{"formula": "TaRhNi2", "sg": "P4/mmm", "xc": "PBEsol", "V/N [A^3/atom]": 12.7}
{"formula": "intermetallic BaCaPb₄", "sg": "Pnma, orthorhombic", "case": "+3% equibiaxial strain in (010)", "xc": "HSE06", "V/N [A^3/atom]": 35.3}
{"formula": "copper niobium oxide Cu₃NbO₄", "sg": "I-42m, tetragonal", "xc": "mBJ", "electron effective mass [m₀]": 0.57}
{"formula": "intermetallic TaMoCo₄Al₂", "sg": "P4/mmm, tetragonal", "case": "-0.75% equibiaxial strain in (001)", "xc": "PBEsol", "total magnetic moment per atom [μB/atom]": 0.54}
{"formula": "FeGe₂F₆", "sg": "P-1, triclinic", "case": "-3% equibiaxial strain in (001)", "xc": "PBEsol+DMFT", "maximum dynamically screened moment of a d shell in the paramagnetic state [μB]": 3.915, "max. d-shell μ_inst [μB]": 3.926}
{"formula": "intermetallic ScCuGa₂", "sg": "Cmcm, orthorhombic", "xc": "HSE06", "computed VBM–CBM gap [eV]": 0.00}
{"formula": "intermetallic Co₂NiPtAl₄", "sg": "Pmm2, orthorhombic", "xc": "PBEsol", "E_form [eV/atom]": -0.68}
{"formula": "C₁₀H₄N₄S₄", "sg": "P2₁/c, monoclinic", "xc": "HSE06+D3", "V/N [A^3/atom]": 13.5, "experiment": "volume 13.06 Å³/atom (291 K, diffraction)"}
{"formula": "C₂₈H₁₆N₂", "sg": "C2/c, monoclinic", "xc": "r²SCAN+D3(BJ)-ATM", "computed Eg (direct) [eV]": 1.694}
{"formula": "intermetallic Fe₃Co₂PdNi₆", "sg": "Pm, monoclinic", "xc": "EAM (force field)", "remark": "without LO-TO splitting", "top zone-centre optical mode [1/cm]": 299}
{"formula": "hafnium niobium telluride Hf₂NbTe₆", "sg": "C2/m, monoclinic", "xc": "TM", "mean density of states in a window of roughly ±0.2 eV centred on EF [states/eV per atom]": 0.501}
{"formula": "intermetallic Ti₆CoPt", "sg": "I4/mmm, tetragonal", "xc": "r2SCAN", "mean density of states in a window of roughly ±0.2 eV centred on EF [states/eV per atom]": 1.156}
{"formula": "Sc3GaAl2N6", "sg": "Cm", "case": "+1.6% uniaxial strain along [001], other dimensions held", "xc": "r2SCAN", "computed VBM–CBM gap [eV]": 2.70}
{"formula": "Cu₂ZnSiTe₄", "sg": "Ama2, orthorhombic", "xc": "LDA", "remark": "doubtful: it includes the strain energy of another functional's geometry", "total-energy difference E − E(ordered I-42m) [meV/atom]": 3.097}
{"formula": "Nb2CoNi2Si4", "sg": "P3m1", "xc": "PET-OMat-S (machine-learned potential)", "polycrystalline shear modulus in the Voigt-Reuss-Hill approximation [GPa]": 51.02, "VRH Young's modulus [GPa]": 137.9, "elastic tensor component C11 [GPa]": 213.6, "elastic tensor component C12 [GPa]": 123.8, "elastic tensor component C13 [GPa]": 124.2, "elastic tensor component C33 [GPa]": 222.5}
{"formula": "lithium cadmium gallium selenide LiCd₂GaSe₄", "sg": "I-4, tetragonal", "xc": "PBEsol", "V/N [A^3/atom]": 25.4}
{"formula": "CMn2", "sg": "P-3m1", "xc": "PBEsol", "vL (polycrystal) [km/s]": 6.677, "isotropic aggregate VS [km/s]": 3.572, "θD from the mean sound velocity [K]": 561.3}
{"formula": "tantalum tungsten nitride TaWN₂", "sg": "P-6m2, hexagonal", "xc": "r2SCAN", "V/N [A^3/atom]": 10.5}
{"formula": "barium strontium titanium oxide BaSr₂Ti₃O₉", "sg": "P-3m1, trigonal", "case": "+0.8% equibiaxial strain in (0001)", "xc": "r2SCAN", "a [angstrom]": 5.621, "lattice parameter c [angstrom]": 6.793, "ρ [g/cm3]": 5.361, "mean distance to the closest neighbouring atom [angstrom]": 2.136, "shortest Ba nearest-neighbour distance [angstrom]": 2.811, "maximum first-shell Ba–neighbour separation r_max [angstrom]": 2.813}
{"formula": "W₃MoSe₆Te₂", "sg": "Pmm2, orthorhombic", "case": "strained +6.75% in shear between [010] and [001]", "xc": "r²SCAN+D3(BJ)", "computed Eg (direct) [eV]": 0.910}
{"formula": "intermetallic Co₂In", "sg": "P6₃/mmc, hexagonal", "xc": "r2SCAN", "E_form [eV/atom]": 0.31}
{"formula": "cesium gold germanide Cs₃AuGe₄", "sg": "Pmmn, orthorhombic", "case": "+2.4% equibiaxial strain in (001)", "xc": "HSE06@PBE", "computed VBM–CBM gap [eV]": 1.31}
{"formula": "lead indium aluminum fluoride PbInAlF₆", "sg": "P312, trigonal", "xc": "PBEsol", "harmonic mean of the directional hole effective masses [m₀]": 1.566}
{"formula": "HgPbZn₈Se₆Te₄", "sg": "C2, monoclinic", "xc": "HSE06", "average Pb-site bond length (4 nearest neighbors) [angstrom]": 2.973}